compound  symmetry  functional  magnetic moment [μB/atom]  measured
Ti3CrN4  No. 65  MS0  0.20  -
Cr4AgZnTe4Se4  No. 44  HISS  0.80  -
Mn2CoSn  No. 216  DFT-HSE06  2.25  saturation moment per atom = 0.745 μB (polycrystal, 5 K, SQUID)
Ce2YCd9  No. 71  SCAN+rVV10  0.19  -